First-principles data

Compound & Space group & System & observed & Theory & Remark & Result \\
\hline
GeSi2O6 & C222 & -1.6% biaxial strain in the (010) plane & - & PBEsol+D3(BJ) & - & electron band mass 0.59 m₀ \\
CdPb3S2Te2 & #35 & - & - & DFT (PBEsol) & - & average volume per atom 28 Å³ per atom \\
Ta2AlC MAX phase & P63/mmc & - & - & MACE-MPA-0 (machine-learned potential) & - & formation energy per atom -0.6 eV/atom \\
TiNbCo4 & Pmma & - & - & r2SCAN meta-GGA & doubtful & density of electronic states g(E) within roughly 0.4 eV on either side of the Fermi level 1.092 states/eV per atom; near-E_F spin polarization -9.34 %; maximum spin magnetic moment on a single atom 1.561 μB \\
Zn2SeTe & P3m1 & - & - & DFT (PBEsol) & - & softest optical mode frequency at q = 0 (negative if unstable) 39.87 cm-1 \\
Al4PN3 & #8 & - & - & r²SCAN+D4 & - & average volume per atom 12 Å³ per atom \\
LaScNb2O8 & C2 & - & - & DFT (PBE) & - & ρ_calc 5.428 g/cc; mean nearest-neighbour distance 1.962 Å; unit-cell parameter a 7.104 Å; b-axis lattice constant 11.14 Å; unit-cell edge length c 5.123 Å; lattice parameter β (conventional cell) 131.3 ° \\
scandium aluminate & #161 & - & - & SCAN & - & directionally averaged hole effective mass (harmonic mean) 1.106 m₀ \\
LaCrGe3 & #194 & +1.5% biaxial strain in the (11-20) plane & unstrained LaCrGe3 (hexagonal, P63/mmc): saturation moment per atom 0.25 μB & r2SCAN meta-GGA & - & magnetic moment 0.4 μB/atom \\
ZnScGaC2 & P-4m2 & - & - & DFT (PBEsol) & - & softest optical mode frequency at q = 0 (negative if unstable) -58.05 cm-1 \\
Hg3Sb2P4 & #215 & - & - & MACE-MPA-0 (machine-learned potential) & - & K_0 46 GPa \\
NbCoNiSi2 & #119 & on the lattice of HfCoNiSi2 & - & DFT (PBEsol) & - & magnetic moment 0.2 μB/atom \\